formula  space group  case  functional  remark  result  measured
intermetallic Pt$_{2}$Bi$_{5}$(111) surface  No. 15  -  DFT (r2SCAN)  -  E$_{vac}$ − E$_{F}$ 4.11 eV  -
strontium niobium oxide SrNb$_{2}$O$_{4}$  No. 57  -  r2SCANh  -  calculated E$_{g}$^dir 2.19 eV; calculated E$_{gap}$ with SO coupling 1.86 eV; D$_{calc}$ 6.02 g/cc; decomposition energy ΔE$_{d}$ (compound minus competing phases) -34 meV per atom  -
lutetium zirconium germanide LuZr$_{5}$Ge$_{4}$  No. 38  -  DFT (r2SCAN)  -  K$_{0}$ 119 GPa  -
Cs4Ge3I10  I4/mmm  neutral Ge vacancy  r2SCAN+rVV10  -  change in net magnetic moment per vacancy 0.00 Bohr magnetons  -
zirconium beryllium boride ZrBeB  No. 194  -  DFT (r2SCAN)  -  modulus of elasticity in shear 159 GPa; elastic modulus (E) 367 GPa  -
1T-TiSe$_{2}$  -  -  r2SCAN+D4  -  K$_{0}$ 34 GPa  -
ZnGe$_{3}$Nb$_{2}$O$_{9}$  No. 8  -  DFT (r2SCAN)  -  net magnetization 0.00 μB/atom  -
Ho5Ni2Bi  I4/mcm  (001) surface  RPBE  -  adsorption energy of atomic carbon at the GGA-RPBE level 1.41 eV  -
CoAs  P63/mmc  -  DFT (r2SCAN)  -  D$_{calc}$ 8.21 g/cc; decomposition energy ΔE$_{d}$ (compound minus competing phases) 43 meV per atom; cohesive energy of the solid 3.96 eV per atom; DOS at the Fermi level 0.49 per eV per atom  CoAs (orthorhombic, Pnma): density 8.22 g/cm³ (298 K)
InOsO4  P21/c  -  hybrid DFT (HSE06)  -  calculated E$_{g}$^dir 1.73 eV  -
intermetallic ZrTi$_{3}$(0001) surface  No. 194  -  DFT-PBEsol  -  specific surface energy 2.01 J/m^2  -
mercury indium bromide Hg$_{2}$InBr  No. 63  (111) surface  r2SCAN+rVV10  perhaps lowered by a distortion  specific surface energy 0.28 J/m^2  -
intermetallic LiYZn$_{17}$  No. 160  -  DFT (r2SCAN)  -  average volume per atom 15.3 Å³ per atom  -
CuInSeS  I212121  -  hybrid DFT (HSE06)  -  calculated E$_{g}$^dir 1.01 eV; calculated E$_{gap}$ with SO coupling 0.97 eV  CuInSeS (I-42d): band gap 1.25 eV (powder, diffuse reflectance); CuInSeS (alloy, I-42d): band gap 1.2 eV
intermetallic Ta$_{2}$NbRe  No. 225  -  DFT (r2SCAN)  -  Wulff shape elongation 1; flatness of the crystal's equilibrium form 1; surface energy weighted by Wulff facet area fractions 2.899 J/m^2; formation energy at a particle size of 5 nm 0.105 eV per atom; sphericity (Wulff construction) 0.95  -
indium gallium oxide In$_{3}$GaO$_{6}$  No. 206  -  evGW0 from r2SCAN  -  minimum direct band gap (evGW0) 3.37 eV  -